First-principles data

| Formula | Symmetry | Case | lab value | Method | Remark | Result |
|---|---|---|---|---|---|---|
| ordered Ta₀.₅Nb₀.₅N | P6̄ | -1.6% biaxial strain in the (0001) plane | - | PBE | - | strain normal to the (0001) plane 0.893 % |
| V2CrTa3C6 | C2/m | +1.6% biaxial strain in the (100) plane | - | PBEsol | - | lattice constant a 9.859 Å; lattice constant b 3.111 Å; lattice constant c 8.708 Å; density 10.55 g/cm³; mean distance to the nearest neighbour 2.131 Å; shortest distance from Cr to its first shell of neighbours 2.105 Å |
| Ni | - | - | bulk modulus 180 GPa (fcc) | PBE+rVV10L | - | bulk modulus 206 GPa |
| δ-TaN | Fm3̄m | - | TaN (phase not stated): formation enthalpy -58.2 kcal/mol (298 K) | rSCAN | doubtful: it includes the strain energy of another functional's geometry | formation energy -1.0 eV per atom |
| rocksalt SnSe | - | - | volume 27.27 Å³/atom (diffraction) | PBEsol | - | volume 26 Å³ per atom |
| WTeSe | - | 2D sheet, +2.25% biaxial strain in its plane | - | HSE03 | - | calculated smallest direct gap 1.505 eV |
| TiMoSTe₃ | P3m1 | -0.75% uniaxial strain along [0001] | - | rev-vdW-DF2 | - | energy relative to the unstrained cell 0.217 meV/atom; uniaxial stress, positive in tension -0.293 GPa |
| Cs₂GeCl₃I₃ | R3m | -0.75% uniaxial strain along [0001] | - | PBE | - | calculated smallest direct gap 0.470 eV |
| TbFe₃B₄O₁₂ | C2 | - | - | PBE+U | - | volume 10 Å³ per atom |
| Sn₂ZrTiO₄S₂ | I4mm | - | - | MACE-MPA-0 (machine-learned potential) | without LO-TO splitting | highest zone-center phonon frequency 663 cm⁻¹ |
| WTeO6 | P4mm | - | - | PBEsol | doubtful | shortest distance from W to another atom 1.767 Å |
| Zr₂Nb₃N₅ | I4/mmm | - | - | PBE | - | density of states within about 0.2 eV of the Fermi level 0.410 states/eV per atom |
| cinnabar HgTe | - | - | HgTe (F-43m): Poisson's ratio 0.35 (290 K, Hill average from single-crystal stiffnesses) | PET-MAD-S 1.6+D3(BJ) (machine-learned potential) | - | elastic constant C44 18.63 GPa; Poisson's ratio (Hill average) 0.253 |
| ordered ZnS₀.₅Se₀.₅ | P3m1 | +1.5% biaxial strain in the (0001) plane | - | PET-MAD-S 1.6 (machine-learned potential) | - | energy relative to the unstrained cell 3.936 meV/atom; mean in-plane stress, positive in tension 1.949 GPa |
| SnIn₂GeO₆ | P6̄m2 | at 16 GPa | - | PBE | - | density of states within about 0.2 eV of the Fermi level 0.177 states/eV per atom |
| Mg₂CdZnO₄ | P4/mmm | P4mm order with 57% unlike pairs | - | PBE | - | density 5.460 g/cm³; mean distance to the nearest neighbour 2.112 Å |
| LiAlTe₂ | I4̄2d | on the lattice of LiGaTe2 | - | HSE06@PBE | - | calculated smallest direct gap 3.047 eV |
| β-Mn₂V₂O₇ | - | +3% biaxial strain in the (100) plane | - | PW91 | - | net magnetic moment 0.9 μB per atom |
| ordered Sn₀.₂Si₀.₈C | R3m | +1.6% uniaxial strain along [0001] | - | GFN1-xTB (tight binding) | - | volume 12 Å³ per atom |
| ordered BaS₀.₅Te₀.₅ | R3̄m | - | - | PBEsol+D3 | - | calculated smallest direct gap 1.684 eV |
| PtSi | P2₁3 | - | PtSi (Pnma): formation enthalpy -120 kJ/mol (298.15 K) | MACE-MPA-0 (machine-learned potential) | - | formation energy -0.5 eV per atom |
| TiAg | Pm3̄m | - | TiAg (P4/mmm): volume 17.17 Å³/atom (diffraction) | MACE-MPA-0 (machine-learned potential) | - | volume 18 Å³ per atom |
| Mo₅RuAl₂ | P4̄m2 | +1.6% biaxial strain in the (110) plane, other dimensions held | - | PBEsol | - | calculated band gap 0.0 eV |
| rocksalt LaP | Fm3̄m | - | - | AM05 | doubtful | density of states within about 0.2 eV of the Fermi level 0.119 states/eV per atom |